First-principles data

According to PBE, A-type scandium(III) oxide (remark: without LO-TO splitting) has a highest zone-center phonon frequency of 534 cm⁻¹. Measurements on Sc2O3 (Ia-3) find a highest zone-centre phonon of 669 cm⁻¹ (powder, Raman).